Simulation summary

Ba$_{2}$ZnSe$_{2}$F$_{2}$ (P$\bar{4}$m2, no. 115) by r²SCAN -> average frequency weighted by the Ba partial VDOS 101 cm⁻¹, average frequency weighted by the Zn partial VDOS 131 cm⁻¹, average frequency weighted by the Se partial VDOS 124 cm⁻¹, average frequency weighted by the F partial VDOS 233 cm⁻¹
ScCoSi (Pnma, no. 62) by r²SCAN -> average frequency weighted by the Sc partial VDOS 222 cm⁻¹, average frequency weighted by the Co partial VDOS 207 cm⁻¹, average frequency weighted by the Si partial VDOS 324 cm⁻¹
TiTa$_{2}$C$_{3}$ (Immm, no. 71) by r²SCAN -> average frequency weighted by the Ti partial VDOS 263 cm⁻¹, average frequency weighted by the Ta partial VDOS 149 cm⁻¹, average frequency weighted by the C partial VDOS 605 cm⁻¹
BaCaZnP$_{2}$ (Cmc2$_{1}$, no. 36) by r2SCAN+rVV10 -> average frequency weighted by the Ba partial VDOS 86 cm⁻¹, average frequency weighted by the Ca partial VDOS 194 cm⁻¹, average frequency weighted by the Zn partial VDOS 131 cm⁻¹, average frequency weighted by the P partial VDOS 234 cm⁻¹
Zr$_{5}$Ni$_{4}$Al (P4/m, no. 83) by r²SCAN -> average frequency weighted by the Zr partial VDOS 147 cm⁻¹, average frequency weighted by the Ni partial VDOS 156 cm⁻¹, average frequency weighted by the Al partial VDOS 260 cm⁻¹
Ba$_{5}$Dy$_{8}$Zn$_{4}$O$_{21}$ (I4/m, no. 87) by r²SCAN -> average frequency weighted by the Ba partial VDOS 103 cm⁻¹, average frequency weighted by the Dy partial VDOS 147 cm⁻¹, average frequency weighted by the Zn partial VDOS 195 cm⁻¹, average frequency weighted by the O partial VDOS 372 cm⁻¹
PdP$_{2}$O$_{6}$ (Pmna, no. 53) by r²SCAN -> average frequency weighted by the Pd partial VDOS 189 cm⁻¹, average frequency weighted by the P partial VDOS 632 cm⁻¹, average frequency weighted by the O partial VDOS 554 cm⁻¹
MgCdTe$_{2}$ (I$\bar{4}$2d, no. 122) by r2SCAN+rVV10 -> average frequency weighted by the Mg partial VDOS 229 cm⁻¹, average frequency weighted by the Cd partial VDOS 94 cm⁻¹, average frequency weighted by the Te partial VDOS 100 cm⁻¹
Sr$_{6}$Se$_{5}$S (C2/m, no. 12) by r2SCAN+rVV10 -> average frequency weighted by the Sr partial VDOS 118 cm⁻¹, average frequency weighted by the Se partial VDOS 125 cm⁻¹, average frequency weighted by the S partial VDOS 189 cm⁻¹
CoGaAlO4 (P4122) by r2SCAN+U -> average frequency weighted by the Co partial VDOS 223 cm⁻¹, average frequency weighted by the Ga partial VDOS 241 cm⁻¹, average frequency weighted by the Al partial VDOS 420 cm⁻¹, average frequency weighted by the O partial VDOS 497 cm⁻¹
FeS (Cmme, no. 67) by r2SCAN+rVV10 -> mean vibrational frequency 231 cm⁻¹, Debye temperature from the mean phonon frequency 443 K, largest frequency gap in the phonon band structure 68 cm⁻¹, phonon zero-point energy E$_{ZP}$ 42.9 meV/atom, c$_{v}$ at 298 K 0.504 kJ/(kg K); vs measured: FeS (P4/nmm): Debye temperature = 253.7 K (single crystal, calorimetric, T^3 term of heat capacity)
CoP$_{2}$O$_{6}$ (C2/c, no. 15) by r2SCAN+U -> mean vibrational frequency 524 cm⁻¹, Debye temperature from the mean phonon frequency 1006 K, largest frequency gap in the phonon band structure 94 cm⁻¹, phonon zero-point energy E$_{ZP}$ 97.5 meV/atom, c$_{v}$ at 298 K 0.651 kJ/(kg K)
BaHBr (P4/nmm, no. 129) by r2SCAN+rVV10 -> average frequency weighted by the Ba partial VDOS 89 cm⁻¹, average frequency weighted by the H partial VDOS 790 cm⁻¹, average frequency weighted by the Br partial VDOS 91 cm⁻¹
Sr$_{3}$SiP$_{4}$ (Pnma, no. 62) by r²SCAN -> average frequency weighted by the Sr partial VDOS 112 cm⁻¹, average frequency weighted by the Si partial VDOS 314 cm⁻¹, average frequency weighted by the P partial VDOS 240 cm⁻¹
Sn$_{2}$P$_{2}$S$_{6}$ (P2$_{1}$/c, no. 14) by r²SCAN -> average frequency weighted by the Sn partial VDOS 71 cm⁻¹, average frequency weighted by the P partial VDOS 405 cm⁻¹, average frequency weighted by the S partial VDOS 228 cm⁻¹
Mg$_{2}$SnS$_{4}$ (Pnma, no. 62) by r²SCAN -> average frequency weighted by the Mg partial VDOS 213 cm⁻¹, average frequency weighted by the Sn partial VDOS 151 cm⁻¹, average frequency weighted by the S partial VDOS 238 cm⁻¹